crystal & symmetry & case & functional & remark & result & experiment \\
\hline
chalcopyrite MgSiN2 & I-42d & (110) surface, 9.8 Å film & DFT-PBE & - & surface formation energy 2.02 J/m² & - \\
Fe$_{3}$Ni & Fm$\bar{3}$m & - & DFT-r2SCAN & doubtful: the cell and its end members may not have kept one structure & mixing energy relative to Fe and Ni in the Im$\bar{3}$m structure -60.74 meV per atom & - \\
LuSc$_{2}$N$_{3}$ & P$\bar{3}$m1 & - & AM05 & - & average DOS within approximately ±0.4 eV of the Fermi level 0.049 states/eV per atom & - \\
(110)-oriented Ge$_{2}$N$_{2}$O surface & Cmc2$_{1}$ & t$_{film}$ = 9.8 Å & vdW-DF-cx & - & calculated band gap E$_{g}$ 1.96 eV & - \\
InGaTe$_{2}$ & R$\bar{3}$m & neutral Ga on the Te site (GaTe), 28 atoms per supercell, pure elements as reference & DFT (LDA) & doubtful: it includes the strain energy of another functional's geometry & defect formation energy 0.99 eV & - \\
MnAl$_{12}$ & Im$\bar{3}$ & Ge-on-Al substitution (GeAl), 1/24 substitution & PET-OMat-S (machine-learned potential) & - & substitutional energy 0.39 eV & - \\
(001)-oriented NaCl-type yttrium bismuthide surface & - & t$_{film}$ = 19.0 Å & r2SCAN+rVV10 & doubtful: it includes the strain energy of another functional's geometry & surface formation energy 0.67 J/m² & - \\
(100)-oriented silicon dioxide surface & I4$_{1}$/amd & t$_{film}$ = 3.5 Å & PBE0@PBE & - & electron affinity 2.28 eV & SiO2 (amorphous): electron affinity 0.9 eV (300 K, approximate) \\
(11$\bar{2}$0)-oriented B$_{3}$BiAsSb surface & P3m1 & t$_{film}$ = 3.7 Å & DFT-PBEsol & - & surface formation energy 0.88 J/m² & - \\
TiMoN$_{2}$ & P$\bar{6}$m2 & C-on-N substitution (CN), doped with 5.56% carbon and biaxially strained by +0.8% in the (0001) plane & DFT-PBE & - & average DOS within approximately ±0.4 eV of the Fermi level 0.364 states/eV per atom & - \\
(11$\bar{2}$0)-oriented RuNiAl$_{4}$ surface & R$\bar{3}$m & t$_{film}$ = 4.0 Å & DFT-PBEsol & - & surface formation energy 1.61 J/m² & - \\
Al$_{5}$Sb$_{4}$Bi & I$\bar{4}$m2 & neutral Al self-interstitial ($\mathrm{Al_{i}}$), cell size N$_{atoms}$ = 50 & DFT-PBE & - & maximum host-atom displacement Δr$_{max}$ 0.075 Å & - \\
Heusler TiAlRu2 & Fm-3m & Nb substituting for Al, 25% Nb & DFT-r2SCAN & - & cell length a 6.100 Å; average distance from the dopant site to its 8 nearest neighbors 2.643 Å; relative change in volume per atom 2.179 % & - \\
YSc$_{4}$N$_{5}$ & I4/m & - & DFT-PBE & - & cell length a 7.271 Å; c 4.618 Å; ρ 4.609 g/cm3; mean distance to the closest neighbouring atom 2.234 Å; minimum atomic pair distance r$_{min}$ 2.216 Å & - \\
Ge$_{3}$Si & P6$_{3}$mc & - & SevenNet-0 (machine-learned potential) & - & V/N 22.7 Å^3/atom & - \\
ScAl3O6 & R3 & Zn substituting for Sc, 1 in 4 & DFT-r2SCAN & - & cell spin magnetic moment 1 Bohr magnetons; largest local spin magnetic moment μ$_{spin}$ 0.098 Bohr magnetons & - \\
tungsten disulphide & P6$_{3}$/mmc & two-dimensional structure, 1 monolayer & r2SCAN+rVV10 & - & IP 5.94 eV & WS2 (R3m): ionisation energy 5.74 eV (film, 1 layer) \\
(100)-oriented Sc$_{3}$Al$_{2}$N$_{5}$ surface & C2/m & t$_{film}$ = 13.3 Å & DFT-PBE & - & electron affinity 4.64 eV & - \\
Ge5STe4 & Cm & - & DFT (LDA) & - & calculated band gap E$_{g}$ 0.58 eV & - \\
defect chalcopyrite zinc thiogallate & - & N-on-S substitution (NS), 1/20 substitution & DFT-r2SCAN & - & cell length a 5.280 Å; c 10.34 Å; average distance from the dopant site to its 3 nearest neighbors 1.960 Å; relative change in volume per atom -1.748 % & - \\
(11$\bar{2}$0)-oriented Ge$_{5}$Si$_{2}$C$_{3}$ surface & R3m & t$_{film}$ = 6.9 Å & DFT-r2SCAN & doubtful: it includes the strain energy of another functional's geometry & surface formation energy 0.81 J/m² & - \\
(111)-oriented fcc elemental silver surface & - & t$_{film}$ = 11.7 Å & r2SCAN+SOC & - & average DOS within approximately ±0.2 eV of the Fermi level 0.272 states/eV per atom & - \\
RbAuI$_{2}$Br & P$\bar{1}$ & - & DFT-PBE & doubtful: it includes the strain energy of another functional's geometry & formation energy referenced to the C2/m phases of RbAuI$_{3}$ and RbAuBr$_{3}$ 3.187 meV per atom & - \\
TaNbCr$_{4}$ & F$\bar{4}$3m & - & DFT-PBEsol & - & average DOS within approximately ±0.4 eV of the Fermi level 1.087 states/eV per atom & - \\
(11$\bar{2}$0)-oriented Sn$_{2}$CGe surface & R3m & t$_{film}$ = 3.9 Å & revPBE & doubtful: it includes the strain energy of another functional's geometry & surface formation energy 0.35 J/m² & - \\
monteponite (cadmium(II) oxide) & - & - & DFT (LDA) & - & V/N 12.6 Å^3/atom & volume 12.94 Å³/atom (diffraction) \\
MnO & R-3m & Cl substituting for O, 1 in 14 & DFT-PBE & - & cell length a 3.220 Å; c 7.543 Å; average distance from the dopant site to its 6 nearest neighbors 2.523 Å; relative change in volume per atom 3.748 % & - \\
Mn2SSe & R-3m & - & DFT-PBEsol & - & largest local spin magnetic moment μ$_{spin}$ 3.907 Bohr magnetons & - \\
NaLiAl$_{2}$O$_{4}$ & C2/m & - & DFT-PBE & - & m$_{e}$* 0.44 m0 & - \\
SnGeO$_{4}$ & Pc & - & MACE-MPA-0 (machine-learned potential) & - & V/N 19.2 Å^3/atom & - \\
(11$\bar{2}$0)-oriented ScGaMgO$_{4}$ surface & R3m & t$_{film}$ = 8.3 Å & DFT-PBE & - & electron affinity 2.72 eV & - \\
(010)-oriented PtCuSn$_{2}$ surface & Pnnm & t$_{film}$ = 14.3 Å & DFT-PBE & - & WF 4.33 eV & - \\